Simulation summary

When Li3TeS3Cl in R3m, #160 is calculated with r²SCAN+rVV10, the volume is 22.5 Å³ per atom.

When BiY2O4Cl in P4/mmm, #123 is calculated with HSE06+D3, the volume is 17.0 Å³ per atom.

We ran DFT (PBE) on Ge3Sb4O12 in R3, #146 and found that its volume is 28.5 Å³ per atom.

When KMn(CO3)F in P-6c2 is calculated with r²SCAN+U, the volume is 13.7 Å³ per atom.

When BaCuBS3 in P21/c is calculated with r2SCAN meta-GGA, the volume is 22.6 Å³ per atom.

When CuLiB2Se4 in Pc, #7 is calculated with HSE06 hybrid DFT, the volume is 17.3 Å³ per atom.

We ran r²SCAN+rVV10 on C2H9N5Cl2 in P21/c, #14 and found that its volume is 9.6 Å³ per atom. In the lab, it shows a volume of 9.96 Å³/atom (298 K, diffraction).

When SnNi2Lu2 in Immm, #71 is calculated with r2SCAN meta-GGA, the volume is 18.6 Å³ per atom.

We ran r²SCANh on AlRaSiH in P63mc, #186 and found that its volume is 23.8 Å³ per atom.

When CuTlSe in P63/mmc, #194 is calculated with r²SCAN+rVV10, the volume is 23.3 Å³ per atom.

When Re2Be2Si in I4/mmm is calculated with r2SCAN meta-GGA, the volume is 11.9 Å³ per atom.

When ZnCoSe2 in P-4m2 is calculated with r2SCAN meta-GGA, the volume is 21.9 Å³ per atom.

When Al5V11 in Pm-3m, #221 is calculated with r2SCAN meta-GGA, the volume is 14.3 Å³ per atom.

When TiLiP2S6 in C2, #5 is calculated with r²SCAN+rVV10, the volume is 20.1 Å³ per atom.

We ran r2SCAN meta-GGA on WCrO4 in P2/c, #13 and found that its volume is 10.6 Å³ per atom.

When AlF3 in Cmmm is calculated with r2SCAN meta-GGA, the volume is 12.4 Å³ per atom. In the lab, AlF3 (R-3c) shows a volume of 10.90 Å³/atom (diffraction).

We ran r2SCAN meta-GGA on EuZrB2O6 in P63/m, #176 and found that its volume is 12.2 Å³ per atom.

When TcPtF8 in C2, #5 is calculated with r2SCAN meta-GGA, the volume is 13.0 Å³ per atom.

When BiCuCr2O6 in P1 is calculated with r2SCAN meta-GGA, the volume is 10.7 Å³ per atom.

We ran r²SCAN+U on diiron nickel tetraoxide (NiFe2O4) in Cmc21, #36 and found that its volume is 10.5 Å³ per atom.

When SnCu4Pd2 in P4/nmm, #129 is calculated with r2SCAN meta-GGA, the volume is 14.2 Å³ per atom.

When In2HgSeS3 in Imm2, #44 is calculated with r²SCAN+rVV10, the volume is 23.9 Å³ per atom.

We ran r2SCAN meta-GGA on Ca2PF in R-3m, #166 and found that its volume is 20.9 Å³ per atom.

When VMnCsF6 in Imma, #74 is calculated with r²SCAN+U, the volume is 16.6 Å³ per atom.